Calculated properties

Experimentally, MgTe (P63mc) has a volume of 32.42 Å³/atom (diffraction). When zinc-blende MgTe is calculated with SOGGA11, the V/N is 36.1 Å^3/atom.
When CaZnGe (P4/nmm) (on the lattice of CaZnSn) is calculated with SCAN+rVV10, the average DOS within approximately ±0.2 eV of the Fermi level is 0.194 states/eV per atom.
We ran DFT-r2SCAN on Li2Mg2InGaO6 (C2) and found that its lowest zone-centre optic mode frequency (negative when imaginary) is 165.4 1/cm.
Experiment gives unstrained InS (orthorhombic, Pnnm) a smallest direct gap of 2.58 eV (single crystal, 10 K, optical absorption). When rhombohedral InS (R-3m) ([11-20]–[0001] shear strain: +4.5%) is calculated with rVV10, the calculated Eg^dir is 0.309 eV.
We ran MACE-MPA-0 (machine-learned potential) on tetragonal AuPO4 (I-4) and found that its VRH shear modulus G is 37.67 GPa, its modulus of elasticity (Hill average) is 90.51 GPa, its elastic tensor component C11 is 177.4 GPa, its elastic tensor component C12 is -35.97 GPa, its elastic tensor component C13 is 33.51 GPa and its elastic tensor component C33 is 58.01 GPa.
We ran DFT-r2SCAN on rhombohedral ZnCuPtBa (R3m) and found that its basal-plane resistivity due to electron-phonon scattering at room temperature is 18.44 μΩ-cm, its phonon resistivity ρph parallel to c at room temperature is 80.79 μΩ-cm, its EPC constant λ is 0.383 and its 300 K electron mean free path is 8.503 nm.
We ran r2SCAN-L on Sr4GeTeI2 (P2/m) (-1.5% uniaxial strain along [100]) and found that its elastic strain energy is 1.256 meV atom⁻¹ and its uniaxial stress (tension positive) is -0.611 GPa.
When NbFe4Pd (F-43m) is calculated with DFT-r2SCAN, the cell parameter a is 6.820 Å, the mass density is 8.851 g cm⁻³ and the avg. NN distance rNN is 2.538 Å.
When Pt2Se3Te (P3m1) is calculated with rev-vdW-DF2, the formation enthalpy is -0.33 eV per atom.
When tetragonal Hf2N2S (I4/mmm) is calculated with SG4, the V/N is 19.6 Å^3/atom.
When La4ZrPb3O4 (I4mm) is calculated with GAM, the average DOS within approximately ±0.4 eV of the Fermi level is 0.610 states/eV per atom.
We ran DFT-r2SCAN on Mg2Cd2Hg2TeS5 (C2) (-1.5% uniaxial strain along [010]) and found that its V/N is 26.1 Å^3/atom.
We ran DFT-PBEsol on BaMgBiF (P4/nmm) (+2% biaxial strain in the (001) plane, other dimensions held) (remark: doubtful) and found that its mean electronic dielectric constant ε∞ is 8.488 and its directionally averaged long-wavelength refractive index is 2.913.
When tetragonal Au2AlCaBa (I-4m2) (same cell size and shape as BaCaMgAu2) is calculated with MS2, the average DOS within approximately ±0.2 eV of the Fermi level is 0.605 states/eV per atom.
Experimentally, Al0.5Ga0.5As (alloy, F-43m) at ambient pressure has a thermal conductivity of 11 W/(m K) (alloy). When CuPt-ordered AlGaAs2 (R3m) (under 1 GPa pressure) is calculated with PET-OMAD-S (machine-learned potential), the direction-averaged lattice contribution to the thermal conductivity at room temperature is 31.95 W/m-K, the 300 K lattice thermal conductivity (LTC) transverse to the c axis is 32.88 W/m-K, the κL,c(300 K) is 30.08 W/m-K and the κl,avg (300 K, no isotope scattering) is 32.31 W/m-K.
We ran DFT-HSE06 on HfZrO4 (Pc) and found that its calculated Eg^dir is 5.538 eV.
When tetragonal Al7Ag (P4/mmm) is calculated with DFT-r2SCAN, the V/N is 16.2 Å^3/atom.
When tetragonal NiV (P4/mmm) is calculated with DFT (LDA), the V/N is 11.1 Å^3/atom.
We ran DFT-PBEsol on HfTaNbIr (F-43m) and found that its B0 is 219 GPa.
In experiments on CuAl0.5Ga0.5O2 (alloy, R-3m), the band gap is 2.84 eV (optical absorption). When Cu2GaAlO4 (Pnnm) is calculated with PBE0, the calculated band gap is 3.78 eV.
We ran PET-MAD-S 1.6 (machine-learned potential) on tetragonal Mo8W (I4/mmm) (under biaxial strain of +3.6% in the (100) plane) (remark: without LO-TO splitting) and found that its maximum zone-center phonon frequency (no LO-TO splitting) is 246 1/cm.
When half-Heusler CoVGe is calculated with DFT-PBEsol, the V/N is 13.5 Å^3/atom.
When monoclinic Ga2Ag2SeSTe2 (C2) is calculated with PBE0+SOC, the calculated Eg^dir is 1.916 eV.
We ran DFT-PBEsol on trigonal BiZnCsF6 (P312) (under biaxial strain of -1.5% in the (10-10) plane) and found that its elastic strain energy is 0.784 meV atom⁻¹ and its average in-plane stress (σxx + σyy)/2 (tensile > 0) is -0.408 GPa.